| formula | space group | system | functional | remark | result | experiment |
|---|---|---|---|---|---|---|
| orthorhombic InYN$_2$ | Pmn2$_1$, #31 | - | TASK | doubtful | hole mass (harmonic mean over directions) 1.536 m_e | - |
| cubic Au$_3$HfS$_4$ | P$\bar{4}$3m, #215 | - | HISS | - | volume 27 Å³/atom | - |
| trigonal Co$_4$Cu$_3$Ge$_2$ | P$\bar{3}$m1, #164 | - | r2SCAN | without LO-TO splitting | top optical phonon 268 cm-1 | - |
| hexagonal CuAg$_3$ | P6$_3$/mmc, #194 | - | LDA | - | volume 15 Å³/atom | - |
| tetragonal B$_2$NP | P$\bar{4}$m2, #115 | -1% uniaxial strain along [001] | GFN1-xTB (tight binding) | - | volume 9 Å³/atom | - |
| trigonal Ba$_3$P$_2$O$_2$Se$_6$ | P$\bar{3}$m1, #164 | -0.75% biaxial strain in the (0001) plane | r2SCAN | - | volume 28 Å³/atom | - |
| tetragonal TiSc$_4$O$_4$ | I4/m, #87 | - | OFR2 | - | density of states within about 0.2 eV of the Fermi level 0.616 states/eV per atom | - |
| monoclinic ordered CaAl$_{0.5}$Ga$_{0.5}$NbO$_5$ | C2, #5 | - | r2SCAN+D3(BJ) | - | mean electronic relative permittivity 4.066; long-wavelength refractive index (mean over directions) 2.016 | - |
| hexagonal Hf$_3$WTe$_8$ | P$\bar{6}$m2, #187 | - | rVV10 | - | elastic constant C33 45.81 GPa; elastic constant C44 7.87 GPa; Poisson's ratio (Hill average) 0.294 | - |
| monoclinic ordered ZnSiP$_{1.5}$Sb$_{0.5}$ | C2, #5 | on the lattice of Cd2Si2P3Sb | r2SCAN0 | - | calculated smallest direct gap 2.202 eV | - |
| trigonal Hf$_2$N$_2$S | P$\bar{3}$m1, #164 | +2.25% uniaxial strain along [0001], other dimensions held | PBEsol | - | energy relative to the unstrained cell 5.575 meV/atom; uniaxial stress, positive in tension 5.929 GPa | - |
| LaCuSnS3 | P21/m | -2% biaxial strain in the (001) plane | PBEsol | - | longest distance from Cu to its first shell of neighbours 2.427 Å; strain normal to the (001) plane 2.043 % | - |
| tetragonal germania | - | +3% shear strain between [001] and [100] | rigid-ion Morse (force field) | without LO-TO splitting | top optical phonon 976 cm-1 | unstrained GeO2 (rutile-type, P42/mnm): highest zone-centre phonon = 873 cm⁻¹ (300 K, micro-Raman spectroscopy) |
| AcScSeO6 | P312 | on the lattice of AcScTeO6 | r2SCAN | - | lowest optical phonon at the zone centre (negative if imaginary) 95.22 cm⁻¹; mean electronic relative permittivity 3.807; long-wavelength refractive index (mean over directions) 1.951; birefringence (extraordinary less ordinary index) -0.127 | - |
| orthorhombic ordered Ta$_2$W$_{0.5}$Mo$_{0.5}$Ru | Amm2, #38 | - | LAK | - | density of states within about 0.2 eV of the Fermi level 0.258 states/eV per atom | - |
| cubic TaAu$_3$Se$_4$ | P$\bar{4}$3m, #215 | - | HSE06 | - | calculated smallest direct gap 1.889 eV; hole mass (harmonic mean over directions) 0.439 m_e; shear modulus (Hill average) 16.80 GPa; Young's modulus (Hill average) 42.72 GPa; elastic constant C11 61.55 GPa; elastic constant C12 15.95 GPa | - |
| monoclinic ordered CaTe$_{0.6}$S$_{0.2}$Se$_{0.2}$ | Cm, #8 | on the lattice of Sr5Te3SSe | GLLB-SC | - | calculated smallest direct gap 4.111 eV | - |
| α-krypton difluoride | - | at 6 GPa | TM | - | calculated band gap 3.3 eV | - |
| Al2Sn4O11 | P-1 | - | HSE06+D3(BJ) | - | lowest optical phonon at the zone centre (negative if imaginary) 76.43 cm⁻¹ | - |
| trigonal SnGa$_2$Zn$_2$ | P$\bar{3}$m1, #164 | on the lattice of Au2Ga2Sn | r2SCAN | - | mean distance to the nearest neighbour 2.687 Å; mean distance from the Zn site to its 7 nearest neighbours 2.751 Å | - |
| hexagonal RuScGe | P$\bar{6}$2m, #189 | - | PBEsol | - | resistivity from phonons at 300 K (in the basal plane) 897.9 μΩ cm; resistivity from phonons at 300 K (along c) 24.06 μΩ cm; electron-phonon coupling constant λ 0.346; electrons' mean free path at 300 K 4.212 nm | - |
| tetragonal Ni$_5$Co | P4/mmm, #123 | +0.8% uniaxial strain along [110] | PBEsol | - | lowest optical phonon at the zone centre (negative if imaginary) 114.0 cm⁻¹ | - |
| rhombohedral ordered Rb$_2$Se$_{0.5}$Te$_{0.5}$ | R$\bar{3}$m, #166 | - | r2SCAN+D4 | - | mean electron mass 0.32 m_e | - |
| C49 hafnium disilicide | Cmcm, #63 | +1.5% biaxial strain in the (010) plane | PET-OMat-S (machine-learned potential) | without LO-TO splitting | top optical phonon 399 cm-1 | - |
| rhombohedral MnHgSe$_2$ | R3m, #160 | - | PBEsol | not the ground state | volume 27 Å³/atom | - |
| cubic ordered GaSb$_{0.75}$P$_{0.25}$ | P$\bar{4}$3m, #215 | -3% uniaxial strain along [111] | HISS | - | calculated band gap 0.6 eV | - |
| tetragonal AuMnSc$_2$C | P4/mmm, #123 | - | HSE06 | not the ground state | bulk modulus 114 GPa | - |
| monoclinic ordered Mg$_{0.2}$Zn$_{0.8}$Se$_{0.8}$Te$_{0.2}$ | Cm, #8 | - | PBEsol | - | energy of formation -0.7 eV/atom | - |
| orthorhombic GaIn$_4$BSb$_6$ | C222, #21 | - | PBEsol | without LO-TO splitting | top optical phonon 454 cm-1 | - |
| rhombohedral ordered Si$_{0.25}$Ge$_{0.75}$ | R3m, #160 | +3% biaxial strain in the (0001) plane | LDA | - | lowest optical phonon at the zone centre (negative if imaginary) 53.19 cm⁻¹ | - |
| rhombohedral SnCoLa$_2$ | R3m, #160 | +0.8% biaxial strain in the (11-20) plane | LDA | - | density of states within about 0.2 eV of the Fermi level 0.927 states/eV per atom; mean Fermi velocity 2.418 10⁵ m/s; energy relative to the unstrained cell 0.588 meV/atom; mean in-plane stress, positive in tension 0.417 GPa | - |
| rhombohedral ZnSnSe$_2$ | R3m, #160 | - | vdW-DF2 | - | hole mass (harmonic mean over directions) 0.545 m_e; shear modulus (Hill average) 9.43 GPa; Young's modulus (Hill average) 24.44 GPa; elastic constant C11 57.29 GPa; elastic constant C12 20.03 GPa | - |